## CsBeCrSe3 (Cmcm, no. 63), calculated at 600 K
r2SCAN+rVV10 results
lattice thermal conductivity: 1.6 W/(m K)
monoisotopic lattice thermal conductivity: 1.6 W/(m K)
lattice contribution to the thermal conductivity with 100 nm grains: 1.3 W/(m K)
phonon thermal diffusivity Dph: 0.95 mm²/s
CV per unit volume: 1.66 MJ/(m³ K)
heat-capacity-weighted phonon–phonon linewidth in per cent of frequency: 3.4

## K2Li14Zr3O14 (Immm, no. 71), calculated at 300 K
r2SCAN results
lattice thermal conductivity along the a axis: 2.9 W/(m K)
lattice thermal conductivity along the b axis: 2.8 W/(m K)
phonon thermal conductivity parallel to c: 2.4 W/(m K)

## o-LuFeO3, calculated at 300 K
r2SCAN+U results
lattice thermal conductivity along the a axis: 4.9 W/(m K)
lattice thermal conductivity along the b axis: 4.2 W/(m K)
phonon thermal conductivity parallel to c: 4.8 W/(m K)

## Na4MgGe2Se6 (C2), at 300 K
r2SCAN results
lattice thermal conductivity: 0.97 W/(m K)
monoisotopic lattice thermal conductivity: 0.97 W/(m K)
lattice contribution to the thermal conductivity with 100 nm grains: 0.83 W/(m K)
phonon thermal diffusivity Dph: 0.59 mm²/s
CV per unit volume: 1.63 MJ/(m³ K)
heat-capacity-weighted phonon–phonon linewidth in per cent of frequency: 4.7

## Fe3O2(PO4)2 (P21/c), at 600 K
r2SCAN+U results
lattice thermal conductivity along the a axis: 1.8 W/(m K)
lattice thermal conductivity along the b axis: 2.1 W/(m K)
phonon thermal conductivity parallel to c: 1.8 W/(m K)

## silicon ditelluride (SiTe2) (I-42d, no. 122), calculated at 300 K
r2SCAN+rVV10 results
lattice thermal conductivity along the a axis: 2.9 W/(m K)
lattice thermal conductivity along the b axis: 2.9 W/(m K)
phonon thermal conductivity parallel to c: 3.7 W/(m K)

## cobalt metaborate (CoB2O4) (C2/c, no. 15), calculated at 300 K
r2SCAN+U results
lattice thermal conductivity: 14 W/(m K)
monoisotopic lattice thermal conductivity: 15 W/(m K)
lattice contribution to the thermal conductivity with 100 nm grains: 9.5 W/(m K)
phonon thermal diffusivity Dph: 5.0 mm²/s
CV per unit volume: 2.88 MJ/(m³ K)
heat-capacity-weighted phonon–phonon linewidth in per cent of frequency: 1.0

## CsVS2 (C2/c), at 300 K
r2SCAN+rVV10 results
lattice thermal conductivity: 2.3 W/(m K)
monoisotopic lattice thermal conductivity: 2.3 W/(m K)
lattice contribution to the thermal conductivity with 100 nm grains: 1.9 W/(m K)
phonon thermal diffusivity Dph: 1.8 mm²/s
CV per unit volume: 1.27 MJ/(m³ K)
heat-capacity-weighted phonon–phonon linewidth in per cent of frequency: 2.4

## La2HfO5 (Pnma, no. 62), calculated at 300 K
r2SCAN results
lattice thermal conductivity: 5.4 W/(m K)
monoisotopic lattice thermal conductivity: 5.4 W/(m K)
lattice contribution to the thermal conductivity with 100 nm grains: 3.3 W/(m K)
phonon thermal diffusivity Dph: 2.6 mm²/s
CV per unit volume: 2.07 MJ/(m³ K)
heat-capacity-weighted phonon–phonon linewidth in per cent of frequency: 2.4

## HfTi2Ni4Sb4 (I-42m, no. 121), calculated at 600 K
r2SCAN results
lattice thermal conductivity: 4.3 W/(m K)
monoisotopic lattice thermal conductivity: 4.4 W/(m K)
lattice contribution to the thermal conductivity with 100 nm grains: 2.9 W/(m K)
phonon thermal diffusivity Dph: 2.0 mm²/s
CV per unit volume: 2.16 MJ/(m³ K)
heat-capacity-weighted phonon–phonon linewidth in per cent of frequency: 1.2

## BaY2O4 (Fd-3m), at 300 K
r2SCAN results
lattice thermal conductivity: 8.9 W/(m K)
monoisotopic lattice thermal conductivity: 8.9 W/(m K)
lattice contribution to the thermal conductivity with 100 nm grains: 5.4 W/(m K)
phonon thermal diffusivity Dph: 4.5 mm²/s
CV per unit volume: 1.98 MJ/(m³ K)
heat-capacity-weighted phonon–phonon linewidth in per cent of frequency: 2.0
lab value: BaY2O4 (Pnma): thermal conductivity 3.9 W/(m K) (polycrystal, 88% dense, 298 K, laser flash with Neumann-Kopp heat capacity)

## MnTiO4 (P21/c, no. 14), calculated at 300 K
r2SCAN+U results
lattice thermal conductivity: 14 W/(m K)
monoisotopic lattice thermal conductivity: 14 W/(m K)
lattice contribution to the thermal conductivity with 100 nm grains: 9.6 W/(m K)
phonon thermal diffusivity Dph: 4.8 mm²/s
CV per unit volume: 3.02 MJ/(m³ K)
heat-capacity-weighted phonon–phonon linewidth in per cent of frequency: 1.9

## Ba2CrSbO6 (Fm-3m, no. 225), calculated at 600 K
r2SCAN+U results
lattice thermal conductivity: 4.6 W/(m K)
monoisotopic lattice thermal conductivity: 4.6 W/(m K)
lattice contribution to the thermal conductivity with 100 nm grains: 3.4 W/(m K)
phonon thermal diffusivity Dph: 1.5 mm²/s
CV per unit volume: 2.98 MJ/(m³ K)
heat-capacity-weighted phonon–phonon linewidth in per cent of frequency: 3.7

## anosovite-type tantalum(V) nitride, calculated at 600 K
r2SCAN results
lattice thermal conductivity along the a axis: 8.0 W/(m K)
lattice thermal conductivity along the b axis: 5.3 W/(m K)
phonon thermal conductivity parallel to c: 6.6 W/(m K)

## BaMn(AsO4)2 (C2/m), at 300 K
r2SCAN+U results
lattice thermal conductivity along the a axis: 2.2 W/(m K)
lattice thermal conductivity along the b axis: 3.7 W/(m K)
phonon thermal conductivity parallel to c: 1.5 W/(m K)

## CaIn2As2 (R-3m), at 600 K
r2SCAN+rVV10 results
lattice thermal conductivity along the a axis: 2.7 W/(m K)
lattice thermal conductivity along the b axis: 2.7 W/(m K)
phonon thermal conductivity parallel to c: 2.5 W/(m K)